First-principles data

[r2SCAN+D4] 2H-carborundum, +2.4% biaxial strain in the (11-20) plane (remark: without LO-TO splitting): highest Γ-point phonon frequency = 803 cm^-1 [expt.: unstrained SiC (3-layer polytype, F-43m): highest zone-centre phonon = 795 cm⁻¹ (Raman)]
[r²SCAN] MnP-type nickel monogermanide (remark: without LO-TO splitting): highest Γ-point phonon frequency = 279 cm^-1
[rVV10] sulfuric anhydride (#14), +0.75% biaxial strain in the (001) plane (remark: without LO-TO splitting): highest Γ-point phonon frequency = 1428 cm^-1
[HSEsol] Ta₂AuMg (#123) (remark: without LO-TO splitting): highest Γ-point phonon frequency = 292 cm^-1
[r²SCAN] Cu₂SiS₃ (#44), on the lattice of Cu2GeS3 (remark: without LO-TO splitting): highest Γ-point phonon frequency = 533 cm^-1
[r²SCAN] Ba₂As (#139), -1.5% biaxial strain in the (100) plane (remark: without LO-TO splitting): highest Γ-point phonon frequency = 147 cm^-1
[r²SCAN] Fe₇Ga (#139), +3% biaxial strain in the (110) plane, other dimensions held (remark: without LO-TO splitting): highest Γ-point phonon frequency = 276 cm^-1
[MACE-MPA-0 (machine-learned potential)] cesium trichlorostannate (#140) (remark: without LO-TO splitting): highest Γ-point phonon frequency = 280 cm^-1
[PET-OMat-S (machine-learned potential)] monoclinic digallium trisulfide (#9) (remark: without LO-TO splitting): highest Γ-point phonon frequency = 387 cm^-1 [expt.: highest zone-centre phonon = 407 cm⁻¹ (powder, Raman scattering)]
[GGA-PBEsol] KNaBa2Br6 (R3), -1.5% biaxial strain in the (0001) plane (remark: without LO-TO splitting): highest Γ-point phonon frequency = 140 cm^-1
[GGA-PBEsol] YAgGe₂S₄ (#10) (remark: without LO-TO splitting): highest Γ-point phonon frequency = 293 cm^-1
[GGA-PBEsol] La3YBi4 (Cmmm) (remark: without LO-TO splitting): highest Γ-point phonon frequency = 146 cm^-1